Formula & Space group & System & Theory & Remark & Result & experimental value \\
\hline
BaSr2Li4 & Immm & - & DFT (LDA) & - & density of states N(E) averaged over approximately E$_F$ ± 0.2 eV 0.724 states/eV per atom & - \\
YLaSiN$_2$O$_2$ & P3m1 & in the unit cell of LaYCN$_2$O$_2$ & hybrid DFT (HSE06) & doubtful & directionally averaged hole effective mass (harmonic mean) 1.780 mₑ & - \\
ordered SrCd$_{0.5}$Zn$_{0.5}$OS & P3m1 & - & DFT-PBEsol & - & Debye temperature Θ$_D$ from the average sound velocity 304.7 K & - \\
Al$_2$GaP$_3$ & P3m1 & - & GLLB-SC & - & electron band mass 0.35 mₑ & - \\
SnNiCu$_2$ & P4/mmm & uniaxial strain ε = -3% along [110] & DFT (r2SCAN) & - & density of states N(E) averaged over approximately E$_F$ ± 0.2 eV 0.398 states/eV per atom; average v$_F$ 7.707 10⁵ m/s; σ$_{uniaxial}$ (tensile > 0) -6.590 GPa & - \\
ordered Mg$_{0.5}$Zn$_{0.5}$S & Pmc2$_1$ & - & PBEsol+D3(BJ) & - & computed VBM–CBM gap 2.8 eV & - \\
ordered Rb$_{0.75}$K$_{0.25}$InBiH & R3m & in the unit cell of Rb$_3$KIn$_4$Sb$_4$H$_4$ & hybrid DFT (HSE06) & doubtful & directionally averaged hole effective mass (harmonic mean) 0.090 mₑ & - \\
Ca2AuO2Cl & R-3m & -2% biaxial strain in the (0001) plane & hybrid DFT (HSE06) & - & volume per atom 19 Å^3/atom & - \\
ZnSnMg$_2$Se$_4$ & C2/m & - & GW (G0W0 from r2SCAN) & - & computed VBM–CBM gap 0.6 eV & - \\
1T-PdSe$_2$ & - & - & DFT-PBEsol & - & density of states N(E) averaged over approximately E$_F$ ± 0.2 eV 0.410 states/eV per atom; average v$_F$ 5.730 10⁵ m/s & - \\
NbRb$_3$O$_4$ & I-42m & +4.5% biaxial strain in (100), no Poisson relaxation & SevenNet-l3i5+D3(BJ) (machine-learned potential) & - & energy relative to the unstrained structure 19.36 meV/atom; direction-averaged in-plane stress σ$_{ip}$ (positive for tension) 2.564 GPa & - \\
Cl & Cmce & 1.5 GPa & PET-OMat-S+D3(BJ) (machine-learned potential) & - & minimum optical phonon frequency ω$_{min}$ at the Γ point (imaginary modes negative) 49.54 cm⁻¹ & - \\
Y$_3$AsS & P2$_1$/m & - & PET-MAD-S 1.6 (machine-learned potential) & - & bulk modulus B$_0$ 68 GPa & - \\
Zr$_4$PSe$_5$ & C2/m & +2.4% (001) biaxial strain & DFT (r2SCAN) & - & density of states N(E) averaged over approximately E$_F$ ± 0.2 eV 0.369 states/eV per atom; energy relative to the unstrained structure 12.95 meV/atom; direction-averaged in-plane stress σ$_{ip}$ (positive for tension) 3.523 GPa & - \\
Sn$_2$AuNi$_3$ & P6/mmm & P6/mmm atomic arrangement with 33% mixed pairs & mBEEF & doubtful: it includes the strain energy of another functional's geometry & relative energy vs. the P6/mmm ordering with 67% heteroatomic pairs -16.83 meV/atom & - \\
Ag6HgGa & P4/mmm & - & r2SCAN+SOC & - & enthalpy of formation 0.0 eV/atom & - \\
ilmenite-type MgGeO$_3$ & - & [0001] axis strained by +1%, remaining dimensions unchanged & mTASK & - & electron band mass 0.41 mₑ & - \\
WIn$_2$O$_6$ & C2/m & - & DFT (r2SCAN) & - & computed lowest direct band-gap energy E$_{dir}$ 2.469 eV & - \\
PbSnBeMgAs$_4$ & P1 & - & TM & - & computed VBM–CBM gap 0.2 eV & - \\
CoIr$_3$ & I4/mmm & - & hybrid DFT (HSE06) & - & density of states N(E) averaged over approximately E$_F$ ± 0.2 eV 0.533 states/eV per atom; spin polarisation in the vicinity of the Fermi level -16.69 %; largest local magnetic moment (spin contribution) 2.265 μB & - \\
L12-ordered Pt$_3$Co & - & - & hybrid DFT (HSE06) & - & magnetic moment per atom 0.8 Bohr magnetons per atom & saturation moment per atom 0.7 μB \\
Nb5C4N & R-3m & at 10 GPa & r2SCAN+SOC & - & computed VBM–CBM gap 0.0 eV & - \\
TiTa$_3$C$_2$Si$_2$ & P3m1 & - & DFT (r2SCAN) & - & volume per atom 13 Å^3/atom & - \\
In3AlN2Sb2 & Amm2 & - & hybrid DFT (HSE06) & - & computed VBM–CBM gap 0.0 eV & - \\